{"formula": "KLaTi2O6", "sg": "P4/mmm", "case": "neutral O vacancy (site 2 of 3), 40-atom cell", "xc": "optB88-vdW", "remark": "doubtful", "net spin moment of the cell [μB]": 0.447, "largest spin moment on one atom [μB]": 0.048}
{"formula": "Cu2O", "sg": "Pn-3m", "case": "(111) surface, 5.0 Å film", "observed": "Cu2O (cuprite, Pn-3m): electron affinity 3.2 eV", "xc": "HSE03", "electron affinity [eV]": 4.19}
{"formula": "ScAl3N4 (scandium aluminum nitride)", "sg": "Pm-3m, #221", "case": "C_{N} (next to 6 Al), 1 in 16", "xc": "GGA-PBE", "calculated widest gap near the Fermi level [eV]": 2.006, "calculated gap between filled and empty levels [eV]": 0.000}
{"formula": "(110) intermetallic TaNb surface", "sg": "Pm-3m, #221", "case": "13.9 Å film", "xc": "GGA-PBEsol", "calculated band gap [eV]": 0.00}
{"formula": "(11-20) Ga2AlSbAs2 surface", "sg": "P3m1, #156", "case": "6.2 Å film", "xc": "GGA-PBEsol", "electron affinity [eV]": 4.90}
{"formula": "MgZnSn2O6", "sg": "R3", "xc": "HSE06@PBE", "calculated widest gap near the Fermi level [eV]": 3.492, "calculated gap between filled and empty levels [eV]": 3.492}
{"formula": "TiOBr", "sg": "Pmmn", "case": "sheet, 1 layer", "xc": "PBE+D3(BJ)", "cleavage energy [J/m²]": 0.33}
{"formula": "In2AlP3 (indium aluminum phosphide)", "sg": "Cc, #9", "case": "(010) face, 7.0 Å film", "xc": "HSE06@PBE", "ionization potential [eV]": 5.79}
{"formula": "SnSb2Te4", "sg": "R-3m, #166", "case": "nanosheet, 1 layer", "xc": "r²SCAN", "ionization potential [eV]": 4.92}
{"formula": "lithium magnesium nitride", "case": "(101)-cut slab, about 12 Å thick, with Ag for the outermost Li", "xc": "rev-vdW-DF2", "electron affinity [eV]": 3.33}
{"formula": "Sn7Ge", "sg": "P-43m", "xc": "GGA-PBE", "volume [Å³ per atom]": 35.1}
{"formula": "NaTiO2", "sg": "R3m", "case": "Pb substituting for Ti, 1 in 7", "xc": "r2SCAN+rVV10", "substitution energy [eV]": 5.71}